First-principles data

Q: What does HSEsol give for a nanosheet of MgSnSi₂O₆ (R3) (3 layers)?
A: The calculated smallest direct gap is 2.788 eV.

Q: What does r2SCAN+D3(BJ) give for RhNbO₄(010) surface (P2/c) (5.7 Å film)?
A: The calculated smallest direct gap is 1.349 eV.

Task: estimate the HSE06+D3 result for Sb₆S₄Te₅ (C2/m).
Answer: calculated smallest direct gap 0.780 eV

Task: estimate the HSE06 result for Cd₃ZnSTe₃ (R3m).
Answer: calculated smallest direct gap 1.137 eV

Q: What does r2SCAN give for mixed-valence perovskite CsAuBr₃(100) surface (3.8 Å film)?
A: The calculated smallest direct gap is 0.735 eV.
In the lab, bulk CsAuBr3 (I4/mmm) shows a band gap of 1.6 eV (optical measurement).

Task: estimate the HSE06+D3(BJ) result for a nanosheet of SnZnSe₂ (P6₃mc) (1 layer).
Answer: calculated smallest direct gap 2.128 eV

Task: estimate the HSE06+D3(BJ) result for a nanosheet of In₃GaSe₄ (Cm) (1 layer).
Answer: calculated smallest direct gap 2.469 eV

Task: estimate the r2SCAN result for hexagonal tripotassium bismuthide (P6₃/mmc).
Answer: calculated smallest direct gap 0.455 eV

Task: estimate the rev-vdW-DF2 result for Hf3SnS8 (P2/m).
Answer: calculated smallest direct gap 1.211 eV

Task: estimate the HSE06 result for AgCdGaTe₃ (Cm).
Answer: calculated smallest direct gap 0.708 eV

Q: What does LDA give for Ca₂SnTe₃(112̄0) surface (P3̄m1) (8.9 Å film)?
A: The calculated smallest direct gap is 1.491 eV.

Q: What does LDA give for YAgSe₂(112̄0) surface (P3̄m1) (4.0 Å film)?
A: The calculated smallest direct gap is 1.387 eV.

Task: estimate the HSE06 result for BaNiO₂ (Cmcm).
Answer: calculated smallest direct gap 2.678 eV

Q: What does rMGGAC give for a sheet of Pt4S3Se3Te2 (Cm) (2 layers)?
A: The calculated smallest direct gap is 0.665 eV.

Task: estimate the HSE06 result for NaBeP(100) surface (P4/nmm) (11.2 Å film).
Answer: calculated smallest direct gap 1.978 eV

Task: estimate the HLE16 result for In₂AlNP₂(010) surface (Imm2) (9.8 Å film).
Answer: calculated smallest direct gap 0.667 eV

Q: What does HSE06 give for the (11-20) surface of TlCdAsBr6 (P312) (10.4 Å film)?
A: The calculated smallest direct gap is 3.973 eV.

Q: What does HISS give for a (001) surface slab of LiCaAs (about 8 Å thick, with Ba for the outermost Ca)?
A: The calculated smallest direct gap is 0.868 eV.

Q: What does HSE06+D3(BJ) give for NbCoTe₂ (P3m1)?
A: The calculated smallest direct gap is 1.258 eV.

Q: What does HSE06 give for AgBSe₂(110) surface (I4̄2d) (6.0 Å film)?
A: The calculated smallest direct gap is 2.544 eV.

Q: What does r2SCAN give for Ga2SeTe2 (Cc)?
A: The calculated smallest direct gap is 1.563 eV.
In experiments on Ga2SeTe2 (defect zincblende with ordered vacancy planes, F-43m), the band gap is 1.22 eV (optical transmission and reflectance).

Task: estimate the LDA result for the (100) surface of AgCd2GaSe4 (I-42m) (6.0 Å film).
Answer: calculated smallest direct gap 1.124 eV
When bulk AgCd2GaSe4 (Pmn21) is measured, the band gap is 1.7 eV (293 K, optical absorption edge).

Task: estimate the HSE06 result for GaAl₂AsSb₂(010) surface (Cm) (4.2 Å film).
Answer: calculated smallest direct gap 2.152 eV

Task: estimate the HSE06 result for the (101) surface of Rb2OsO4 (I-42m) (5.1 Å film).
Answer: calculated smallest direct gap 2.636 eV

Q: What does r2SCAN give for a (100) surface slab of AgZnVO₄ (about 8 Å thick, with S for the outermost O)?
A: The calculated smallest direct gap is 1.890 eV.

Task: estimate the HSE06 result for the (010) surface of SrBiO2Cl (P21/m) (8.4 Å film).
Answer: calculated smallest direct gap 4.417 eV
Experiment gives bulk SrBiO2Cl (Cmcm) a band gap of 3.5 eV (powder).

Q: What does HSE06@PBE give for Ga₆SbAs₅(101̄0) surface (P31m) (18.2 Å film)?
A: The calculated smallest direct gap is 1.316 eV.

Task: estimate the HISS result for LiSrP (P6̄m2).
Answer: calculated smallest direct gap 2.080 eV

Task: estimate the r2SCAN result for the (010) surface of InGa2Al2Sb5 (Cm) (8.8 Å film).
Answer: calculated smallest direct gap 1.126 eV

Task: estimate the HISS result for InSb3S2Te4 (P1).
Answer: calculated smallest direct gap 1.160 eV and hole mass (harmonic mean over directions) 0.277 m_e

Task: estimate the PBEsol result for CsScS2 (P63/mmc).
Answer: calculated smallest direct gap 2.464 eV

Q: What does HSE06 give for InGa₂AlS₆(001) surface (C2/c) (12.4 Å film)?
A: The calculated smallest direct gap is 2.582 eV.